First-principles data

We ran LDA on an isolated sheet of molybdenum(VI) sulfide (MoS3) and found that its electron affinity is 5.42 eV.

When an isolated sheet of ordered PbS0.5Se0.5 (+1% in-plane uniaxial strain perpendicular to the shortest lattice vector) is calculated with PBE, the transverse strain in the plane is -0.418 %.

We ran r²SCAN on AuBiCoIn in Pmn2_1, No. 31 and found that its lattice constant a is 3.425 Å, its lattice constant b is 7.111 Å, its lattice constant c is 6.733 Å, its density is 11.74 g/cm³, its mean distance to the nearest neighbour is 2.654 Å and its shortest distance from Au to its first shell of neighbours is 2.746 Å.

We ran PBEsol on RuNi in P4/mmm (+1.5% uniaxial strain along [100]) and found that its volume is 12.0 Å³/atom.

We ran LDA on niobium(III) nitride (NbN) in I4_1md, No. 109 and found that its shear modulus (Hill average) is 258.5 GPa, its Young's modulus (Hill average) is 623.9 GPa, its elastic constant C11 is 760.4 GPa, its elastic constant C12 is 168.8 GPa and its elastic constant C13 is 164.4 GPa. In experiments on NbN (hexagonal epsilon-NbN, P63/mmc), the shear modulus is 200.5 GPa (ceramic, 300 K, ultrasonic interferometry). In experiments on NbN (hexagonal), the Young's modulus is 480 GPa.

When tetratantalum hafnium pentacarbide (HfTa4C5) in Immm, No. 71 (-0.5% axial strain in the [001] direction) is calculated with r²SCAN, the longest distance from C to its first shell of neighbours is 2.271 Å and the mean transverse strain is 0.116 %.

When ordered In0.75Ga0.25P in R3m, No. 160 (+3% axial strain in the [0001] direction) is calculated with MACE-MPA-0 (machine-learned potential), the volume is 25.7 Å³/atom.

When MoRu in P-6m2, No. 187 is calculated with PBE, the density is 11.07 g/cm³, the mean distance to the nearest neighbour is 2.739 Å, the lattice constant a is 2.770 Å, the lattice constant c is 4.447 Å and the shortest distance from Ru to another atom is 2.739 Å.

We ran WC on ordered YIn0.5Ga0.5O3 in P-6m2, No. 187 (+1% axial strain in the [1-100] direction) and found that its hole mass (harmonic mean over directions) is 1.125 m_e.

We ran PBEsol on NbO8Ta2W in Imm2, No. 44 ((001) in-plane biaxial strain of +1.6%) and found that its strain normal to the (001) plane is -1.604 %.

We ran PBE on BC2Hf2Zr in P3m1, No. 156 (+2% axial strain in the [0001] direction) and found that its lattice constant a is 3.300 Å, its lattice constant c is 8.481 Å, its density is 10.03 g/cm³, its mean distance to the nearest neighbour is 2.348 Å, its shortest distance from C to its first shell of neighbours is 2.316 Å and its longest distance from C to its first shell of neighbours is 2.347 Å.

When GaAl2P3 in Imm2 is calculated with PET-OMat-S (machine-learned potential), the shear modulus (Hill average) is 48.24 GPa and the Young's modulus (Hill average) is 120.3 GPa.

When C2SiW in P3m1, No. 156 is calculated with PET-OMat-S (machine-learned potential), the shear modulus (Hill average) is 80.24 GPa, the Young's modulus (Hill average) is 214.3 GPa, the elastic constant C11 is 331.1 GPa, the elastic constant C12 is 176.5 GPa, the elastic constant C13 is 121.6 GPa and the elastic constant C33 is 457.9 GPa.

We ran MACE-MPA-0 (machine-learned potential) on As5GaIn5P in P3m1, No. 156 and found that its shear modulus (Hill average) is 22.28 GPa, its Young's modulus (Hill average) is 58.76 GPa, its elastic constant C11 is 89.80 GPa, its elastic constant C12 is 39.23 GPa, its elastic constant C13 is 32.04 GPa and its elastic constant C33 is 100.3 GPa.

When YSc3InN5 in Cm (+3.6% uniaxial strain along [010]) is calculated with PBE, the hole mass (harmonic mean over directions) is 0.544 m_e.

We ran r²SCAN on ordered Cd0.75Zn0.25Te in P-43m, No. 215 and found that its bulk modulus is 43 GPa.

We ran PBE on ordered Ga0.75Al0.25Sb in P3m1, No. 156 and found that its volume is 30.0 Å³/atom.

We ran PBE on In5PAs2Sb2 in R3m (+3% biaxial strain in the (0001) plane, other dimensions held) and found that its energy relative to the unstrained cell is 17.36 meV/atom and its mean in-plane stress, positive in tension is 2.733 GPa.

When Bi2FeO6Ru in R3, No. 146 (+3.6% axial strain in the [0001] direction) is calculated with PBEsol, the mean transverse strain is -0.814 %.

When B2 AgSc in Pm-3m, No. 221 is calculated with PBEsol, the Poisson's ratio (Hill average) is 0.333, the longitudinal speed of sound in a polycrystal is 4.590 km/s, the transverse speed of sound in a polycrystal is 2.296 km/s and the elastic Debye temperature is 285.6 K.

We ran PBEsol on HgPb2Sn2Te5 in P4mm, No. 99 ((001)-plane biaxial strain: +2%, cell clamped out of plane) (remark: doubtful: the k-mesh, or the interpolation on it, may be too coarse) and found that its density of states within about 0.2 eV of the Fermi level is 0.333 states/eV per atom, its energy relative to the unstrained cell is 8.532 meV/atom and its mean in-plane stress, positive in tension is 2.131 GPa.

When ordered Si0.5Ge0.25Sn0.25 in Cm, No. 8 (+1.8% shear deformation between [010] and [100]) is calculated with PET-OMat-S (machine-learned potential), the energy relative to the unstrained cell is 0.828 meV/atom and the shear stress is 0.598 GPa.

When SSeTi in Cm, No. 8 is calculated with GFN1-xTB (tight binding), the volume is 19.6 Å³/atom.

We ran PBEsol on ordered Mg0.75Zn0.25O in R-3m, No. 166 (P = 3 GPa) and found that its computed band gap is 3.38 eV.